{"compound": "SnGeS4", "space_group": "P2/m", "method": "PBE+D3(BJ)", "lattice parameter a [Å]": 5.766, "cell parameter along the b axis [Å]": 3.539, "unit-cell parameter c [Å]": 6.150, "calculated density [g/cm³]": 4.228, "average distance from each atom to its closest neighbor [Å]": 2.463, "β (conventional cell) [deg]": 90.14}
{"compound": "Al11GeH36", "space_group": "C2/m", "method": "PBEsol", "lattice parameter a [Å]": 10.86, "cell parameter along the b axis [Å]": 11.63, "unit-cell parameter c [Å]": 9.123}
{"compound": "tetragonal Pt2Si", "observed": "a = 3.93, c = 5.92 Å (ZrH2 type), density 16.268 g/cm³ (X-ray)", "method": "PBE", "lattice parameter a [Å]": 3.968, "unit-cell parameter c [Å]": 6.018, "calculated density [g/cm³]": 14.66, "average distance from each atom to its closest neighbor [Å]": 2.490, "shortest interatomic contact [Å]": 2.490}
{"compound": "CN5Zr6", "space_group": "P2/m", "method": "r²SCAN", "lattice parameter a [Å]": 5.653, "cell parameter along the b axis [Å]": 3.261, "unit-cell parameter c [Å]": 7.970}
{"compound": "CrB-type BNi", "observed": "a = 2.925, b = 7.396, c = 2.966 Å (diffraction, on the paper's own axes)", "method": "PBEsol", "lattice parameter a [Å]": 2.890, "cell parameter along the b axis [Å]": 7.308, "unit-cell parameter c [Å]": 2.969}
{"compound": "antifluorite Li2Te", "space_group": "Fm-3m", "observed": "a = 6.517 Å", "method": "PBEsol", "lattice parameter a [Å]": 6.447}
{"compound": "GeSb2Se4", "system": "I substituting for Se (site 4 of 4) in a sheet, 1 in 16", "method": "rev-vdW-DF2", "lattice parameter a [Å]": 3.995, "vertical distance between the top and bottom atoms [Å]": 11.25, "average distance from the impurity site to the 3 nearest atoms [Å]": 3.250, "relative change in area per atom [%]": 0.355}
{"compound": "CdZn2O3", "space_group": "P3m1", "method": "PBE", "lattice parameter a [Å]": 3.360, "unit-cell parameter c [Å]": 8.431}
{"compound": "CsCl-type CsBr", "space_group": "Pm-3m", "observed": "a = 4.29 Å (CsCl type (B2), 298 K), density 4.44 g/cm³ (cubic)", "method": "PBEsol", "lattice parameter a [Å]": 4.234, "calculated density [g/cm³]": 4.654, "average distance from each atom to its closest neighbor [Å]": 3.667, "shortest interatomic contact [Å]": 3.667}
{"compound": "AgCaGaSb2", "space_group": "P3m1", "method": "PBEsol", "lattice parameter a [Å]": 4.520, "unit-cell parameter c [Å]": 7.363, "calculated density [g/cm³]": 5.878, "average distance from each atom to its closest neighbor [Å]": 2.796, "shortest interatomic contact [Å]": 2.679}
{"compound": "GeSiW", "space_group": "I4mm", "method": "PBE", "lattice parameter a [Å]": 3.287, "unit-cell parameter c [Å]": 8.085}
{"compound": "CoAl3", "space_group": "P4/mmm", "system": "Mn substituting for Co, 1 in 8", "method": "r²SCAN", "lattice parameter a [Å]": 2.733, "unit-cell parameter c [Å]": 7.465, "average distance from the impurity site to the 12 nearest atoms [Å]": 2.592, "relative change in volume per atom [%]": 1.106}
{"compound": "ordered AlP0.5Sb0.5", "space_group": "P3m1", "method": "r²SCAN", "lattice parameter a [Å]": 4.102, "unit-cell parameter c [Å]": 6.787, "calculated density [g/cm³]": 3.471, "average distance from each atom to its closest neighbor [Å]": 2.456, "shortest interatomic contact [Å]": 2.383}
{"compound": "ordered Hf0.25Zr0.75O2", "space_group": "P-4m2", "system": "substitutional Ta impurity at the Zr site (TaZr) (site 2 of 2), 16.7% Ta doping", "method": "PBE", "lattice parameter a [Å]": 3.614, "unit-cell parameter c [Å]": 10.48, "average distance from the impurity site to the 4 nearest atoms [Å]": 1.981, "relative change in volume per atom [%]": -0.468}
{"compound": "ordered Ga0.25Sc0.75N", "space_group": "P4/mmm", "system": "substitutional Si impurity at the N site (SiN) (next to 6 Sc), 6.25% Si doping", "method": "PBE", "lattice parameter a [Å]": 3.242, "unit-cell parameter c [Å]": 8.983, "average distance from the impurity site to the 6 nearest atoms [Å]": 2.450, "relative change in volume per atom [%]": 6.017}
{"compound": "Zn6S4SeTe", "space_group": "P3m1", "method": "PBEsol", "lattice parameter a [Å]": 3.901, "unit-cell parameter c [Å]": 19.23}